{"compound": "ordered LiBa₀.₅Ca₀.₅As", "space_group": "P3̄m1", "system": "lattice parameters set to Li₂BaCaP₂ values", "method": "HSE06 hybrid DFT", "calculated VBM–CBM gap [eV]": 1.18}
{"compound": "LuFCl2", "space_group": "C2/c", "system": "at 8 GPa", "method": "MS0", "calculated VBM–CBM gap [eV]": 5.58}
{"compound": "Cu₄PdZn₃", "space_group": "Im3̄m", "method": "HSE06 hybrid DFT", "calculated VBM–CBM gap [eV]": 0.00}
{"compound": "Sc3In2N5", "space_group": "I4/mmm", "method": "B3PW91", "calculated VBM–CBM gap [eV]": 1.88}
{"compound": "Hf₃OTa", "space_group": "Pm3̄m", "system": "[110] axis strained uniaxially by +3%", "method": "HSE06 hybrid DFT", "calculated VBM–CBM gap [eV]": 0.00}
{"compound": "MgAl2Se4", "space_group": "R-3m", "method": "r²SCAN+D3(BJ)", "calculated VBM–CBM gap [eV]": 1.80}
{"compound": "ordered In₀.₅Ga₀.₅BN₂", "space_group": "I4̄2m", "method": "DFT (PBEsol)", "calculated VBM–CBM gap [eV]": 1.95}
{"compound": "B₄ScTa", "space_group": "P6/mmm", "method": "rev-vdW-DF2", "calculated VBM–CBM gap [eV]": 0.00}
{"compound": "ordered Ga₀.₆₂₅Al₀.₃₇₅Te₀.₁₂₅Se₀.₈₇₅", "space_group": "P3m1", "system": "(0001)-plane biaxial strain: -2.25%", "method": "HSE06+D3(BJ)", "calculated VBM–CBM gap [eV]": 0.60}
{"compound": "AgAsSr₂", "space_group": "Fm3̄m", "method": "PBE0", "calculated VBM–CBM gap [eV]": 0.75}
{"compound": "YbCo2", "space_group": "Fd-3m", "method": "SOGGA", "remark": "4f levels left out", "calculated VBM–CBM gap [eV]": 0.00}
{"compound": "rock-salt BaO", "space_group": "Fm3̄m", "system": "[001] axis strained uniaxially by +2.4%", "experiment": "unstrained BaO (rocksalt, Fm-3m): band gap 4.0 eV", "method": "rev-vdW-DF2", "calculated VBM–CBM gap [eV]": 2.01}
{"compound": "Br₂Cl₂HgK₂", "space_group": "C2/m", "method": "DFT-LDA", "calculated VBM–CBM gap [eV]": 1.87}
{"compound": "Cd4HgSTe4", "space_group": "R3m", "method": "HSE06 hybrid DFT", "calculated VBM–CBM gap [eV]": 0.71}
{"compound": "AgBa₂CPd", "space_group": "P4/mmm", "method": "HSE06 hybrid DFT", "calculated VBM–CBM gap [eV]": 0.00}
{"compound": "Co₃GePtSi₃", "space_group": "R3", "method": "r2SCAN meta-GGA", "calculated VBM–CBM gap [eV]": 0.00}
{"compound": "S₂Zr", "space_group": "R3̄m", "system": "(0001)-plane biaxial strain: -2%", "experiment": "unstrained S2Zr (1T octahedral layered, P-3m1): band gap 1.68 eV", "method": "DFT-LDA", "calculated VBM–CBM gap [eV]": 0.58}
{"compound": "HgPbSe₂", "space_group": "P4̄m2", "system": "+3% biaxial strain parallel to (110), zero out-of-plane strain", "method": "M11", "calculated VBM–CBM gap [eV]": 4.64}
{"compound": "S₂Te", "space_group": "C2", "system": "(100)-plane biaxial strain: +2.4%", "method": "GW (G0W0@r²SCAN)", "calculated VBM–CBM gap [eV]": 1.72}
{"compound": "Cs2TeO4", "space_group": "I4/mmm", "method": "HSE06 hybrid DFT", "remark": "doubtful: two programs disagree under PBEsol", "calculated VBM–CBM gap [eV]": 2.77}
{"compound": "Ag₂S₃", "space_group": "Fdd2", "method": "PBE0-1/3", "calculated VBM–CBM gap [eV]": 3.27}
{"compound": "zinc-blende TeZn", "system": "pressurized to 2 GPa", "experiment": "TeZn (F-43m) at ambient pressure: band gap 2.26 eV (bulk)", "method": "HSE06 hybrid DFT", "calculated VBM–CBM gap [eV]": 2.43}
{"compound": "Ba₅Nb₄O₁₅", "space_group": "P3̄m1", "experiment": "band gap 3.85 eV (layered perovskite)", "method": "DFT (PBEsol)", "calculated VBM–CBM gap [eV]": 2.75}
{"compound": "ordered Sc₀.₂₅In₀.₂₅Al₀.₅N", "space_group": "P4̄m2", "system": "pressurized to 7.5 GPa", "method": "HSE06 hybrid DFT", "calculated VBM–CBM gap [eV]": 3.33}